Simulation summary

Al2CoRu [P4/mmm, No. 123], (110) surface, film 8.2 angstroms in thickness | PBE | density of states within about 0.2 eV of the Fermi level: 0.926 states/eV per atom
MgAg2 [Cmcm], (001) surface, 4.8 Å film | PBEsol | mean distance to the nearest neighbour: 2.816 Å | distance between the film's outermost nuclei: 2.663 Å | shortest distance between two atoms: 2.798 Å
L21 AlAu2Mn, (110) surface, film 4.5 angstroms in thickness | PW91 | calculated band gap: 0.00 eV
CoNiSi4, (11-20) film, about 9 Å thick ({110} on the underlying cubic axes), with Ir for the outermost Co | PBE | density of states within about 0.2 eV of the Fermi level: 0.336 states/eV per atom
PbV2O6 [C2/m], sheet, 2 layers | LDA | ionization energy: 7.82 eV
MoWS4 [R3m, No. 160], neutral S vacancy (site 4 of 4), 24-atom simulation cell, with respect to the elemental phases | r2SCAN+rVV10 (remark: doubtful: it includes the strain energy of another functional's geometry) | formation energy: 3.20 eV
Pb2Sn2Ge4SeS7 [Cm, No. 8] | HSE06@PBE | calculated band gap: 1.51 eV
yttrium orthoaluminate [R-3c, No. 167], (11-20) surface, film 5.3 angstroms in thickness | PBEsol | electron affinity: 2.34 eV
TiHfSe4, Cl on the Se site (next to 2 Hf and 1 Ti) in a sheet, 12.5% Cl-doped | PBE+SOC (remark: doubtful) | work function: 4.93 eV
SnTiS2Se2 [P2/m, No. 10], isolated sheet, 2-layer slab | RPBE | density of states at the Fermi level: 0.248 states/eV per atom
Co3ZrB2 [P6/mmm, No. 191] | PBE | lattice constant a: 4.855 Å | lattice constant c: 3.037 Å | density: 7.758 g/cm³ | mean distance to the nearest neighbour: 2.189 Å | mean distance from Zr to its 20 nearest neighbours: 2.863 Å; vs experimental value: a = 4.863, c = 3.043 Å (diffraction)
B35 iron germanide, (10-10) surface, film 5.7 angstroms in thickness | PBE | calculated band gap: 0.00 eV; vs experimental value: bulk FeGe (hexagonal kagome (CoSn type), P6/mmm): band gap = 0 eV (metallic, no gap)
ReTaS4 [Pm, No. 6], isolated sheet, 3-layer slab | r2SCAN+rVV10 (remark: doubtful) | ionization energy: 5.44 eV
R8 germanium, substitutional B dopant (site 2 of 2), site fraction 1/32 | PET-OMAD-S (machine-learned potential) | substitution energy: 1.10 eV
In4Ga3AlN8 [Cm], neutral N vacancy (site 2 of 8), 32-atom cell, from the pure elements | r2SCAN (remark: doubtful: it includes the strain energy of another functional's geometry) | formation energy: 1.52 eV
Sn3Cu2AuNi6 [P-3m1, No. 164], (10-10) surface, film 7.3 angstroms in thickness | PBE (remark: doubtful: it includes the strain energy of another functional's geometry) | surface energy: 1.18 J/m²
Ga2TeSe [P-3m1, No. 164], isolated sheet, 1-layer-thick film | MS2 | calculated smallest direct gap: 1.560 eV; vs experimental value: GaTe0.5Se0.5 (alloy, monoclinic, C2/m): band gap = 1.8 eV (nanostructure, photoluminescence)
ZrHf3S8 [P-3m1, No. 164], neutral H interstitial, 36-atom simulation cell, with respect to the elemental phases | PET-OMat-S (machine-learned potential) (remark: doubtful: it includes the strain energy of another functional's geometry) | formation energy: 0.66 eV
lithium hydroxide, isolated sheet | PBE | ionization energy: 5.11 eV
Ge2CSi3N8 [Pm] | r2SCAN | mean distance from Ge to its 4 nearest neighbours: 1.828 Å | mean distance from C to its 4 nearest neighbours: 1.569 Å
ZrHfMg2O6 [R3, No. 146] | PBE | density: 5.843 g/cm³ | mean distance to the nearest neighbour: 2.048 Å | lattice constant a: 5.352 Å | lattice constant c: 14.24 Å | mean distance from Hf to its 6 nearest neighbours: 2.104 Å | mean distance from Zr to its 6 nearest neighbours: 2.130 Å
Hf3C2N, film with its surfaces parallel to the (001) planes, approximately 14 Å thick | PBEsol | work function: 3.28 eV
SnSi7 [Cm] | GFN1-xTB (tight binding) | highest zone-centre vibration of the computed cell: 454.5 cm⁻¹ | energy of mixing from Si and Sn in the P63/mmc structure: 31.75 meV/atom
GeIn2Te4 [R-3m, No. 166], isolated sheet, 1-layer-thick film | r2SCAN+rVV10 | work function: 5.33 eV
ZrHfC2 [P4/mmm, No. 123], (110) surface, film 4.6 angstroms in thickness | r2SCAN (remark: doubtful) | density of states within about 0.2 eV of the Fermi level: 0.061 states/eV per atom
potassium nitrate-III, Ba on the K site, site fraction 1/7 | PBE+D3 | net spin moment of the cell: 1 μB | largest spin moment on one atom: 0.118 μB
indium monotelluride, isolated sheet | PBEsol | electron affinity: 3.86 eV
SiGe5N8 [I-4, No. 82] | PBEsol | static dielectric constant: 11.7
ZnHgCd3Se5 [Cm, No. 8] | r2SCAN | hole mass (harmonic mean over directions): 0.194 m_e
Ta2NbN3 [P-6], Zr substituting for Ta (3-fold site), 1 in 12 | LAK (remark: doubtful: it includes the strain energy of another functional's geometry) | substitution energy: -0.68 eV
ZnMgO2 [Pmmn, No. 59], (010) surface, film 6.4 angstroms in thickness | HSE06@PBE | calculated band gap: 3.92 eV; vs experimental value: Mg0.5Zn0.5O (alloy): band gap = 4.5 eV (film, metastable solid solution)
GaScY2N4 [R3m, No. 160], Sn on the Ga site, site fraction 1/4 | r2SCAN+rVV10+SOC (remark: doubtful: it includes the strain energy of another functional's geometry) | substitution energy: 0.70 eV